First-principles data

| Compound | Space group | Case | Functional | Remark | Result | expt. |
|---|---|---|---|---|---|---|
| MgCd3Te4(11-20) slab | R3m, rhombohedral | 6.9 Å film | LDA | - | E_vac − E_CBM 3.65 eV | - |
| YAl3O6 | R3, rhombohedral | neutral Va_O defect (4-fold site), 40-atom cell | PBE | - | calculated widest band gap in the vicinity of the Fermi level 2.756 eV; calculated E_LUMO − E_HOMO 2.401 eV | - |
| WMo3S4Se4 | P3m1, trigonal | neutral Va_Mo defect (next to 3 S and 3 Se), 36-atom cell, from the pure elements | PET-MAD-S 1.6+D3(BJ) (machine-learned potential) | - | energy of formation 5.55 eV | - |
| Mo2WO9 | P-3m1, trigonal | - | PBEsol | doubtful: the cell and its end members may not have kept one structure | formation energy referenced to the Pm-3m phases of WO3 and MoO3 1.651 meV atom⁻¹ | - |
| WSSe | Pm, monoclinic | - | r2SCAN+rVV10 | - | calculated energy gap 1.02 eV | WSSe (P3m1): optical gap = 1.9 eV (film, 1 layer, 0 K, photoluminescence) |
| Ga4TeSe2S | P3m1, trigonal | Ge_Ga defect (site 2 of 4), 1 in 16 | PBE+D3(BJ) | - | substitution energy 1.48 eV | - |
| CdTiCl6 | - | Hf_Ti defect in a sheet, 1 in 4 | HSE06 | - | calculated widest band gap in the vicinity of the Fermi level 3.472 eV; calculated E_LUMO − E_HOMO 3.472 eV | - |
| InAlO3 | R3c, rhombohedral | - | PBE | - | volume 10.6 A^3/atom | - |
| InCu3O2 | R-3m, rhombohedral | - | PBEsol | - | electronic density of states near the Fermi level (within about 0.2 eV) 0.078 states/eV per atom; modulus of rigidity (Hill average) 9.62 GPa; Young's modulus (Voigt–Reuss–Hill average) 27.35 GPa; stiffness matrix element C11 75.89 GPa; stiffness matrix element C12 40.56 GPa; stiffness matrix element C13 52.30 GPa | - |
| pyrite-type ruthenia | - | Cl_O defect, 1 in 16 | PW91 | doubtful: it includes the strain energy of another functional's geometry | substitution energy 2.88 eV | - |
| Ti4CN3(110) slab | P4/mmm, tetragonal | 10.6 Å film | r2SCAN | - | vacuum work function 3.04 eV | - |
| α-AlF3 | R-3c | Ga substituting for Al, 1 in 8 | PBEsol | - | substitution energy 3.78 eV | - |